Simulation summary

Task: estimate the GGA-PBEsol result for Ga5Al2P3Sb4 (R3m, rhombohedral) (at 4.5 GPa).
Answer: calculated band gap 0.00 eV

Task: estimate the HSE result for In3GaSeS3 (Pm, monoclinic) (ε_biax = -2% in the (001) plane).
Answer: calculated band gap 2.46 eV

Task: estimate the GW (G0W0 from r2SCAN) result for Sb4Se4I3Cl (Cm, monoclinic).
Answer: calculated band gap 1.15 eV

Q: What does N12-SX give for LaRhAl5 (P4/mmm, tetragonal)?
A: The calculated band gap is 0.00 eV.

Q: What does HSE12 give for Y2PtTe (R3m, rhombohedral)?
A: The calculated band gap is 0.00 eV.

Q: What does LC-ωPBE give for CaCd3F4Cl4 (Pm, monoclinic)?
A: The calculated band gap is 10.34 eV.

Task: estimate the r2SCAN0 result for Ga4AlP5 (Imm2, orthorhombic).
Answer: calculated band gap 3.07 eV

Q: What does TASK give for AsP3 (R3, rhombohedral)?
A: The calculated band gap is 1.52 eV.

Q: What does r2SCAN+rVV10 give for PdNi2Zn (P4/mmm, tetragonal)?
A: The calculated band gap is 0.00 eV.

Q: What does PBEsol+DMFT give for Ru2AuAl3 (Cmmm, orthorhombic)?
A: The calculated band gap is 0.00 eV.

Q: What does DFT-LDA give for PbGe3 (Cmcm) (on the lattice of SnGe3)?
A: The calculated band gap is 0.00 eV.

Q: What does HSE give for YSc3Zn4 (P4/mmm, tetragonal)?
A: The calculated band gap is 0.00 eV.

Q: What does HISS+SOC give for Cd2Y (Fd-3m, cubic) (in the Mg2Y lattice)?
A: The calculated band gap is 0.00 eV.

Task: estimate the DD-RSH-CAM result for Mg3ZnO4 (Pmmm, orthorhombic) (-3% [010] uniaxial strain).
Answer: calculated band gap 6.73 eV

Q: What does HSE03 give for PtAgCu3 (R3m) (on the lattice of NiAgCu3)?
A: The calculated band gap is 0.00 eV.

Q: What does HSE give for Mg2CdZn2S5 (R3m)?
A: The calculated band gap is 3.05 eV.

Q: What does HSE give for NaPd2 (Fd-3m)?
A: The calculated band gap is 0.00 eV.

Task: estimate the HSE result for Pb2HfZrO6 (P1, triclinic) (at 3 GPa).
Answer: calculated band gap 3.66 eV

Q: What does DFT-LDA give for niobium(IV) oxide (C2/m, monoclinic)?
A: The calculated band gap is 0.00 eV.
In experiments on NbO2 (I41/a), the band gap is 0.88 eV.

Task: estimate the HSE result for Zn4STe3 (P3m1).
Answer: calculated band gap 1.40 eV

Q: What does HSE give for chalcopyrite-ordered Ga2SbAs?
A: The calculated band gap is 0.91 eV.
In the lab, GaAs0.5Sb0.5 (alloy, F-43m) shows a band gap of 0.81 eV.

Q: What does HSE give for BaSn2O3 (C2/c, monoclinic)?
A: The calculated band gap is 1.74 eV.

Q: What does r2SCAN+SOC give for LuTiGa (P4/nmm)?
A: The calculated band gap is 0.00 eV.

Task: estimate the GW (G0W0 from PBE) result for MgAl2S4 (P-42m).
Answer: calculated band gap 4.54 eV
Measurements on MgAl2S4 (Pnma) find an optical gap of 4.33 eV (at 13 K, by optical absorption, on a single crystal).

Task: estimate the r2SCAN+D3(BJ) result for Cd4Mg2STe5 (P3m1, trigonal).
Answer: calculated band gap 1.38 eV

Q: What does HSE give for 2H-elemental silicon (ε_biax = +2% in the (11-20) plane)?
A: The calculated band gap is 0.83 eV.
In experiments on unstrained Si (4-layer polytype, P63/mmc), the band gap is 1.2 eV (optical transmission).

Task: estimate the HSE result for CdHg3TeSe3 (Cm, monoclinic).
Answer: calculated band gap 0.21 eV

Q: What does DD-RSH-CAM give for zinc telluride (Pmmn, orthorhombic)?
A: The calculated band gap is 2.46 eV.
Experimentally, ZnTe (cubic, F-43m) has a band gap of 2.26 eV (300 K).

Q: What does optB88-vdW give for CsCd4P2As (P4/mmm) (on the lattice of CsMg4P2As)?
A: The calculated band gap is 0.46 eV.

Task: estimate the HSE result for Pb2ZnSn3Se6 (C2/m, monoclinic).
Answer: calculated band gap 0.70 eV

Q: What does HSE give for Rb2SnHg2Te4 (C2/m, monoclinic)?
A: The calculated band gap is 0.80 eV.

Q: What does GW (G0W0 from r2SCAN) give for RbMgAsCl6 (P312)?
A: The calculated band gap is 5.76 eV.